Calculated properties

r2SCAN meta-GGA predicts that CaNd3Sc4Te8(10-11) [No. 160] has a surface formation energy of 0.5 J m-2. HSE06 hybrid DFT gives Mg2SnTa2O9 [No. 167] a calculated electronic band gap of 5.5 eV. r2SCAN+rVV10 gives Nb2MoC2Cl2 [No. 166] a formation energy per atom of -0.7 eV/atom. optB86b-vdW gives ScTeCl [No. 59] a cell volume per atom of 28 Å3/atom. r2SCAN meta-GGA predicts that BeCN2 [No. 33] has a formation energy per atom of -0.5 eV/atom. r2SCAN meta-GGA predicts that CsCo2As2 [No. 139] has a formation energy per atom of -0.4 eV/atom. r2SCAN meta-GGA gives MoOsB3 [No. 186] a net magnetic moment μ of 0.0 μ_B/atom. r2SCAN+rVV10 predicts that tungsten sulfide selenide [No. 164] has a calculated electronic band gap of 0.8 eV. Experiment gives WSeS (P3m1) an optical gap of 1.84 eV (film, 1 layer, photoluminescence band centre). r2SCAN meta-GGA gives CsTlP2S6 [No. 44] a rigidity modulus of 5 GPa and an E-modulus of 14 GPa. r2SCAN+rVV10 gives KNaAl2Sb8(010) [No. 6] a surface formation energy of 0.7 J m-2. r2SCAN meta-GGA gives YVB4(0001) [No. 191] a work function φ of 3.5 eV. r2SCAN+U predicts that nickel(II) stannate [No. 161] (temperature: 300) has a r2SCAN+U BTE 4ph share of heat-carrying phonon scattering at T = 300 K of 2.6 % and a MFP above which phonons contribute half of κ_L at 300 K from the Boltzmann transport equation with r²SCAN+U of 139.8 nm. Boltzmann equation in PET-OMat, on a structure that the potential relaxed and DFT didn't predicts that CuHgGe2O6 [No. 61] (temperature: 300) has a wave-like tunneling fraction of κ_L at 300 K from the Boltzmann transport equation with a machine learning potential of 45.55 %, a relative weight of the four-phonon channel in the scattering of phonons that carry heat, from MLIP-based Boltzmann transport at 300 K of 10.4 %, a phonon mean free path at which the normalized cumulative κ_L reaches 0.5 (BTE with an MLFF, T = 300 K) of 5.1 nm, a κ_L along a at 300 K (MLIP, BTE) of 0.89 W/m-K, a κ_L along b at 300 K (BTE, MLIP) of 0.99 W/m-K and a c-axis phonon thermal conductivity κ_ph at T = 300 K (Boltzmann transport equation, MLFF) of 1.25 W/m-K. r2SCAN meta-GGA predicts that MoRe2B6 [No. 194] has an attenuation length at a wavelength of 30.4 nm from time-dependent DFT of 21.4 nm, an attenuation length at a wavelength of 58.4 nm from time-dependent DFT of 5.6 nm, a R(30.4 nm) from TDDFT of 0.83 % and a R(58.4 nm) from TDDFT of 47.7 %. HSE06 hybrid DFT gives RuAs4 [No. 15] a calculated electronic band gap of 0.9 eV. r2SCAN meta-GGA predicts that Ho2Al(010) [No. 62] has a surface formation energy of 1.2 J m-2. r2SCAN meta-GGA gives BaCeP2 [No. 166] a formation energy per atom of -1.5 eV/atom. r2SCAN meta-GGA gives the (110) surface of TiGeO4 [P2/c] a surface formation energy of 1.1 J m-2. r2SCAN+rVV10 gives the (130) surface of YGaH2 [Cmcm] a work function φ of 4.0 eV. r2SCAN+rVV10 gives Ta4GeTe [No. 129] a net magnetic moment μ of 0.0 μ_B/atom. r2SCAN+U+rVV10 gives dicalcium cuprate [No. 71] a maximum atomic magnetic moment μ_max of 0.55 μ_B, a magnetisation μ_0M of 0.00 T and an E(lowest non-FM order) − E(FM) of -178.5 meV per magnetic atom. Experimentally, Ca2CuO3 (Immm) has an ordered moment of 0.09 μB (quasi one-dimensional corner-sharing Cu-O chain structure, single crystal, for Cu, zero-field muon spin relaxation). r2SCAN+rVV10 predicts that (C2H6)(CH4)(AsClF2)·2HF [P1] has a ρ of 1.70 g/cm^3 and a cohesive energy of 3.60 eV/atom. r2SCAN meta-GGA gives Sc3BiAs2 [No. 164] a net magnetic moment μ of 0.0 μ_B/atom. Boltzmann equation in the hybrid HSE06 predicts that NaGa3N3H [No. 156] (temperature: 300) has an average lattice thermal conductivity at 300 K from the Boltzmann transport equation (HSE06) of 31.93 W/m-K, a phonon thermal conductivity κ_ph in the direction where it is lowest, from the Boltzmann equation with HSE06 at 300 K of 6.62 W/m-K, a κ_ph anisotropy ratio (max/min, 300 K, HSE06-BTE) of 6.74, a mean ratio of phonon linewidth to phonon frequency at 300 K from the Boltzmann equation with HSE06 force constants of 0.61 % and a proportion of lattice thermal conductivity due to interband phonon tunnelling at 300 K (Boltzmann transport, HSE06) of 0.32 %. HSE06 hybrid DFT gives CaPtO3 [No. 63] (temperature: 300) a maximum directional lattice thermal conductivity κ_lat at T = 300 K (BTE with HSE06 force constants) of 46.45 W/m-K, a directionally averaged lattice thermal conductivity κ_L of the isotopically pure crystal at 300 K from the HSE06 phonon BTE of 27.09 W/m-K, a relative contribution of four-phonon processes to the scattering of heat-carrying modes at 300 K, from the Boltzmann transport equation with HSE06 of 4.8 %, a phonon mean-free-path at a normalised accumulated thermal conductivity of 0.5 at 300 K (Peierls–Boltzmann equation, HSE06) of 46.2 nm, a κ_L along a at 300 K (HSE06, BTE) of 46.45 W/m-K and a bb component of the lattice thermal conductivity tensor at 300 K (BTE with HSE06 force constants) of 11.57 W/m-K. DFT (PBEsol) gives Ca2AgN [Cmcm] a ρ of 4.27 g/cm^3, an E_compound − E_competing phases of 5 meV per atom and an electronic density of states at the Fermi level N(E_F) of 0.14 per eV per atom. r2SCAN+rVV10 gives Sr2RuH6 [No. 225] a cell volume per atom of 12 Å3/atom. Measurements on it find a volume of 12.19 Å³/atom (diffraction). r2SCAN+D4 gives mercury(II) metavanadate [No. 60] a calculated smallest direct gap of 2.39 eV. r2SCAN+U predicts that K2NiF5 [No. 62] has a maximum atomic magnetic moment μ_max of 0.89 μ_B, a magnetisation μ_0M of 0.00 T and an E(lowest non-FM order) − E(FM) of -9 meV per magnetic atom. HSE06 hybrid DFT gives TiSi3C4 [P3m1] a calculated electronic band gap of 2.0 eV. G0W0@r2SCAN predicts that KBa2SrPOTe [No. 44] has a minimum direct G0W0 band gap (r2SCAN starting point) of 2.57 eV and an energy of the minimum direct gap above E_g in r²SCAN-based G₀W₀ of 0.00 eV. r2SCAN+U predicts that TlCu3O2 [No. 164] has a ρ of 7.23 g/cm^3 and an E_compound − E_competing phases of 57 meV per atom.